{"compound": "ordered TaW0.5Mo0.5", "space_group": "Fm-3m", "method": "r²SCAN", "remark": "without LO-TO splitting", "highest optical phonon frequency at Γ [1/cm]": 222}
{"compound": "Rb4BiAsSb4", "space_group": "Fmm2", "method": "PBEsol", "remark": "doubtful: it relaxed to a cell whose proportions differ from the given one's by over 8%; without LO-TO splitting", "highest optical phonon frequency at Γ [1/cm]": 220}
{"compound": "3R-NbS2", "system": "under biaxial strain of +0.5% in the (0001) plane", "method": "optB88-vdW", "remark": "without LO-TO splitting", "highest optical phonon frequency at Γ [1/cm]": 375, "measured": "unstrained NbS2 (3-layer polytype, R3m): highest zone-centre phonon = 450 cm⁻¹ (Raman spectroscopy)"}
{"compound": "YPb2BiO6", "space_group": "C2/m", "method": "SevenNet-0 (machine-learned potential)", "remark": "without LO-TO splitting", "highest optical phonon frequency at Γ [1/cm]": 637}
{"compound": "ordered Sn0.25Si0.125Ge0.625", "space_group": "Cm", "system": "(001) biaxial strain, ε∥ = +3%, ε⊥ = 0", "method": "GFN1-xTB (tight binding)", "remark": "without LO-TO splitting", "highest optical phonon frequency at Γ [1/cm]": 309}
{"compound": "Al2B3P4Sb", "space_group": "R3m", "method": "PBEsol", "remark": "without LO-TO splitting", "highest optical phonon frequency at Γ [1/cm]": 754}
{"compound": "Mg3MoP4", "space_group": "Pmn21", "method": "PET-OMAD-S (machine-learned potential)", "remark": "without LO-TO splitting", "highest optical phonon frequency at Γ [1/cm]": 424}
{"compound": "CsRbLi4BiSb", "space_group": "Pmm2", "system": "at 8 GPa", "method": "PBEsol", "remark": "without LO-TO splitting", "highest optical phonon frequency at Γ [1/cm]": 466}
{"compound": "B2 NiAl", "system": "[110] axis strained by +2%, remaining dimensions unchanged", "method": "r²SCAN", "remark": "without LO-TO splitting", "highest optical phonon frequency at Γ [1/cm]": 311}
{"compound": "VIr3", "space_group": "Pm-3m", "system": "at 3 gigapascals", "method": "HSE06", "remark": "without LO-TO splitting", "highest optical phonon frequency at Γ [1/cm]": 197}
{"compound": "Rh3Sb", "space_group": "I4/mmm", "method": "PET-OMat-S (machine-learned potential)", "remark": "without LO-TO splitting", "highest optical phonon frequency at Γ [1/cm]": 211}
{"compound": "Al3Ga2Sb2As3", "space_group": "Cm", "system": "under biaxial strain of -0.5% in the (001) plane", "method": "PET-OMAD-S (machine-learned potential)", "remark": "without LO-TO splitting", "highest optical phonon frequency at Γ [1/cm]": 348}
{"compound": "hexagonal MoP", "method": "PBEsol", "remark": "without LO-TO splitting", "highest optical phonon frequency at Γ [1/cm]": 412, "measured": "highest zone-centre phonon = 409 cm⁻¹ (single crystal, Raman at room temperature)"}
{"compound": "Sn2Cd2SSe3", "space_group": "R3m", "system": "on the lattice of Sn2Ge2SSe3", "method": "r²SCAN", "remark": "without LO-TO splitting", "highest optical phonon frequency at Γ [1/cm]": 204}
{"compound": "L12 TaRh3", "space_group": "Pm-3m", "system": "-1.2% [001] uniaxial strain", "method": "r²SCAN", "remark": "without LO-TO splitting", "highest optical phonon frequency at Γ [1/cm]": 233}
{"compound": "AgI", "space_group": "Cmme", "method": "PBEsol+D3(BJ)-ATM", "remark": "doubtful: it relaxed to a cell whose proportions differ from the given one's by over 8%; without LO-TO splitting", "highest optical phonon frequency at Γ [1/cm]": 222, "measured": "AgI (P63mc): highest zone-centre phonon = 112 cm⁻¹ (nanostructure, Raman scattering)"}